Na2SeO4 (Fddd): theory against experiment

Formation energy
- calculated, r²SCAN+rVV10: -1.526 eV/atom
- calculated, MACE-MPA-0 (machine-learned potential): -1.51 eV/atom
- calculated, GGA-PBE: -1.367 eV/atom
- calculated, GGA-PBEsol: -1.407 eV/atom
- calculated, r2SCAN meta-GGA: -1.49 eV/atom
- calculated, HSE06 hybrid DFT: -1.394 eV/atom
- calculated, SevenNet-l3i5 (machine-learned potential): -1.36 eV/atom
- calculated, DFT-LDA: -1.603 eV/atom
- expt.: -1093.4 kJ/mol, or -1.6189 eV/atom (formation enthalpy)
- expt.: -258 kcal/mol, or -1.6 eV/atom (formation enthalpy, 298 K)
- expt.: -254 kcal/mol, or -1.57 eV/atom (formation enthalpy, 298 K)

Density
- calculated, r²SCAN+rVV10: 3.32 g/cm³
- calculated, r2SCAN meta-GGA: 3.26 g/cm³
- calculated, DFT-LDA: 3.414 g/cm³
- calculated, GGA-PBE: 3.06 g/cm³
- calculated, HSE06 hybrid DFT: 3.18 g/cm³
- expt.: 3213 kg/m³, or 3.213 g/cm³ (290 K)

Volume
- calculated, SevenNet-l3i5 (machine-learned potential): 14.63 Å³/atom
- calculated, the RPA on the volume (on PBEsol's orbitals): 13.83 Å³/atom
- calculated, r2SCAN meta-GGA: 13.77 Å³/atom
- calculated, GGA-PBE: 14.65 Å³/atom
- calculated, HSE06 hybrid DFT: 14.11 Å³/atom
- calculated, PBE+D3(BJ): 14.17 Å³/atom
- calculated, GGA-PBEsol: 13.98 Å³/atom
- calculated, MACE-MPA-0 (machine-learned potential): 14.68 Å³/atom
- calculated, DFT-LDA: 13.22 Å³/atom
- calculated, r²SCAN+rVV10: 13.49 Å³/atom
- calculated, MACE-MPA-0+D3(BJ) (machine-learned potential): 14.04 Å³/atom
- calculated, PET-OMat-S (machine-learned potential): 14.62 Å³/atom
- expt.: 13.94 Å³/atom (diffraction)